DFT results

Mg2SeTe (P3m1) by r²SCAN+D3(BJ) → lowest optical phonon at the zone centre (negative if imaginary) 49.59 cm⁻¹, mean electronic relative permittivity 4.670, long-wavelength refractive index (mean over directions) 2.161, birefringence (extraordinary less ordinary index) 0.024
IrPY (P-62m) by DFT-PBEsol (remark: doubtful) → resistivity from phonons at 300 K (along c) 49.52 μΩ cm
C3Ge3Si2 (Fmm2) by DFT-PBEsol → formation energy 0.31 eV/atom
KNaSi2Tl2 (P4mm) by DFT (LDA) (remark: doubtful) → density of states within about 0.2 eV of the Fermi level 0.244 states/eV per atom
NiPd3Pt4Si4 (I-42m) by DFT-PBEsol → density of states within about 0.4 eV of the Fermi level 0.184 states/eV per atom, shear modulus (Hill average) 56.55 GPa, Young's modulus (Hill average) 156.1 GPa, highest zone-centre vibration of the computed cell 463.5 cm⁻¹, energy of mixing from PtNiSi and PtPdSi in the P4/nmm structure 9.614 meV/atom, Poisson's ratio (Hill average) 0.380
AsGa2In2Sb3 (Pm) by DFT (LDA) (remark: doubtful: it includes the strain energy of another functional's geometry) → formation energy -0.09 eV/atom
Ag2Au (I4/mmm), +1% biaxial strain in the (001) plane by DFT-r2SCAN → lattice constant a 2.929 Å, lattice constant c 12.17 Å, density 13.13 g/cm³, mean distance to the nearest neighbour 2.896 Å, shortest distance from Au to its first shell of neighbours 2.902 Å, longest distance from Au to its first shell of neighbours 2.929 Å
HfSe7TeW3 (P3m1) by SCAN → density of states within about 0.4 eV of the Fermi level 0.141 states/eV per atom
B2PSb (Pmc21) by r²SCAN0 → calculated band gap 1.69 eV
HfN6Zr5 (P4/mmm) by OFR2 → volume 11.8 Å³/atom
FeNbSb (F-43m), -3% (001) biaxial strain by DFT-PBEsol → lowest optical phonon at the zone centre (negative if imaginary) 194.1 cm⁻¹, mean lattice thermal conductivity at 300 K 31.95 W/(m K), lattice thermal conductivity across the c axis at 300 K 34.01 W/(m K), lattice thermal conductivity along the c axis at 300 K 27.84 W/(m K), mean lattice thermal conductivity at 300 K with a single isotope of each element 32.28 W/(m K) [experiment: unstrained FeNbSb (F-43m): thermal conductivity = 17 W/(m K) (polycrystal, 295 K), thermal conductivity = 14 W/(m K) (polycrystal, 295 K, laser flash)]
PtRu5 (P-62m) by PET-MAD-S 1.6 (machine-learned potential) → formation energy 0.00 eV/atom